First-principles data

PBE run on SrAgNiAs2 (I-4m2, No. 119) finished: average volume per atom = 20 Å3/atom
PET-MAD-S 1.6 (machine-learned potential) run on CsAlH4 (Pnma, No. 62) finished: Voigt–Reuss–Hill shear modulus = 4.48 GPa, Young's modulus (Voigt–Reuss–Hill average) = 11.53 GPa, structural energy difference relative to the I-4m2 form = -36.49 meV per atom, Poisson's ratio (Voigt–Reuss–Hill average) = 0.287, polycrystalline longitudinal elastic wave velocity v_l = 2.542 km/s, speed of sound (shear waves, polycrystal) = 1.389 km/s
r2SCAN run on Na5VO4 (Pmmn, No. 59) finished: total magnetic moment per atom = 0.2 μB/atom
PBEsol run on Hf4AgZnAl6 (C2/m), +1.5% shear strain between [010] and [100] finished: ⟨d_NN⟩ = 2.739 Å, shortest Hf nearest-neighbour distance = 3.032 Å, maximum distance from Hf to its first-shell neighbors = 3.294 Å
PBE run on CoNiAl2 (P4/mmm, No. 123), on the lattice of CoPtAl2 finished: DOS within ~0.2 eV of E_F = 0.445 states/eV per atom, average electron speed at the Fermi level = 5.039 10⁵ m/s, degree of spin polarisation around E_F = 18.50 %, maximum atom-resolved spin moment = 0.656 Bohr magnetons
PBEsol run on Au3CuNi2Sn2 (Amm2), -1.2% uniaxial strain along [100] finished: unit-cell parameter a = 4.044 Å, b-axis lattice constant = 5.680 Å, lattice parameter c = 11.34 Å, D_calc = 12.87 g/cc, ⟨d_NN⟩ = 2.587 Å, shortest Sn nearest-neighbour distance = 2.591 Å
PBE run on CoNi2Al6 (P-3m1, No. 164) finished: calculated band gap E_g = 0.0 eV
PBE run on W2CoAg (Pmmm, No. 47) finished: average volume per atom = 15 Å3/atom
PBE run on PdTaNbS6, atomically thin sheet, +3% uniaxial strain along a shortest lattice vector finished: electron work function = 5.7 eV
r2SCAN run on PdPt2Co3O6 (C2/m, No. 12), at 8 GPa finished: maximum distance from Co to its first-shell neighbors = 1.882 Å, volumetric change = -2.995 %
revTPSS run on MnFe3Pt4 (I4/mmm, No. 139) (remark: not the ground state) finished: total magnetic moment per atom = 1.8 μB/atom
RPBE run on SnGe (F-43m, No. 216), -1% uniaxial strain along [111] finished: DOS within ~0.2 eV of E_F = 0.044 states/eV per atom
MACE-MPA-0 (machine-learned potential) run on BaSrZrSnO6 (P42/mmc) finished: bulk modulus K = 142 GPa
PBEsol run on Pb2STe (R-3m, No. 166) finished: electron effective mass m* = 0.12 m_e
PBE+D3(BJ) run on In8Se3S (P3m1) finished: average volume per atom = 26 Å3/atom
PBEsol run on MgZnO2 (R3m, No. 160), +0.5% biaxial strain in the (0001) plane finished: calculated smallest direct gap = 1.538 eV [experiment: MgZnO2 (alloy, P63mc): band gap 4.5 eV (film)]
BLYP run on W3CP2 (R32), on the lattice of Ta3CP2 finished: DOS within ~0.2 eV of E_F = 0.513 states/eV per atom
r2SCAN run on Sr2SO5 (C2/m, No. 12) (remark: doubtful) finished: hole effective mass (harmonic mean over directions) = 2.234 m_e
PBE run on zincblende GaAs finished: average volume per atom = 24 Å3/atom [experiment: volume 22.59 Å³/atom (diffraction)]
PBE run on TiNbMo2 (C2/m) finished: average volume per atom = 16 Å3/atom
MACE-MPA-0 (machine-learned potential) run on TmLa (P-6m2, No. 187) finished: lowest optical phonon frequency at Γ (imaginary shown as negative) = 46.45 1/cm
PET-MAD-S 1.6 (machine-learned potential) run on Ag3ScF2Cl4 (I4/mmm, No. 139) finished: ΔH_f = -1.6 eV atom⁻¹
r2SCAN run on AuO2 (R-3m) (remark: doubtful: it includes the strain energy of another functional's geometry) finished: total energy per atom relative to the Fmmm (form 1) polymorph = -81.18 meV per atom
HSE06 run on TiSi2O6 (C2, No. 5) finished: calculated band gap E_g = 5.8 eV